DFT results

STO in #38 / GGA-PBE (remark: without LO-TO splitting) / top optical phonon 543 cm-1; vs experimental value: SrTiO3 (cubic perovskite, Pm-3m): highest zone-centre phonon = 546.1 cm⁻¹ (single crystal, 300 K, FTIR reflectivity)
PtRuS4 in #65 / PET-OMat-S (machine-learned potential) / volume 18 Å³/atom